Al₂Ga₂InP₅ in #160 by PBE => volume 22.1 Å³ per atom
ordered PbSe₀.₅Te₀.₅ in #166 by PBEsol => volume 30.6 Å³ per atom
HfPbCSe in #156 by rev-vdW-DF2 => volume 22.5 Å³ per atom
BiLi₂F₅ in #87 by SevenNet-l3i5+D3(BJ) (machine-learned potential) => volume 15.2 Å³ per atom
SnSi3Ge4 in Pm by PBE => volume 23.9 Å³ per atom
In5AlSb6 in Cm by PET-OMat-S (machine-learned potential) => volume 35.4 Å³ per atom
NbBi in I41md, +1.6% biaxial strain in the (001) plane by PBE => volume 23.6 Å³ per atom
Sn₂CuAu in #156, (0001) plane strained biaxially by -2.4% by PBEsol => volume 19.8 Å³ per atom
Sn₃S₂Te in #164 by r2SCAN => volume 26.9 Å³ per atom
PtTl4 in Im-3m, at 2 GPa by LAK => volume 32.4 Å³ per atom
GeC in P63/mmc by WC => volume 10.5 Å³ per atom
Cs2LiVS4 in Fddd by LDA => volume 27.6 Å³ per atom [experiment: volume 29.98 Å³/atom (diffraction)]
Ti₃SiO₈ in #12, (001) plane strained biaxially by -2% by GFN1-xTB (tight binding) => volume 8.7 Å³ per atom
ordered W₀.₅Mo₀.₅O₃ in #25 by PBE => volume 14.4 Å³ per atom
InAlPAs in R3m by r2SCAN => volume 24.2 Å³ per atom
Si₂GeO₆ in #21, uniaxially strained by -2% along [100] by PBEsol => volume 14.6 Å³ per atom
Mn6CdGaC2 in P4/mmm by PBE => volume 11.8 Å³ per atom
NiLi₂O₂F in #12 by PBE+U => volume 8.5 Å³ per atom
simple cubic tin by AM05 => volume 27.9 Å³ per atom [experiment: Sn (I41/amd): volume 27.05 Å³/atom (diffraction)]
ZnCuMn₂ in #123 by SevenNet-0 (machine-learned potential) => volume 13.5 Å³ per atom
NbYBe₂Si₂ in #164 by PBEsol => volume 14.6 Å³ per atom
TaMoSi₂ in #166 by PBE => volume 16.4 Å³ per atom
BiCu₂ in #194, pressurized to 6 GPa by PBE => volume 17.2 Å³ per atom
rock-salt GeS in Fm-3m by r2SCAN => volume 19.6 Å³ per atom [experiment: GeS (Pnma): volume 20.54 Å³/atom (diffraction)]
Ba3FeNb2O9 in C2/m by PBE+U => volume 14.3 Å³ per atom
Ni₃Ru₃WTi in #25, (100) plane strained biaxially by +4.5% by PBE => volume 13.5 Å³ per atom
ordered Ga₀.₄Al₀.₆P in #5 by GFN1-xTB (tight binding) => volume 21.8 Å³ per atom
W2Mo2GeSi7 in P4mm, +2.4% biaxial strain in the (001) plane by PET-OMat-S (machine-learned potential) => volume 14.4 Å³ per atom
W3Hf2Si10 in C2/m by PBEsol => volume 14.3 Å³ per atom
nickel oxide (NiO) in #166, (11-20) plane strained biaxially by +2% by PET-OMat-S (machine-learned potential) => volume 9.7 Å³ per atom [experiment: unstrained NiO (Fm-3m): volume 9.11 Å³/atom (diffraction)]
LuAuSn in F-43m by r2SCAN => volume 24.0 Å³ per atom [experiment: volume 23.58 Å³/atom (diffraction)]
Hg₄SSe₂Te in #6 by PET-MAD-S 1.6 (machine-learned potential) => volume 30.2 Å³ per atom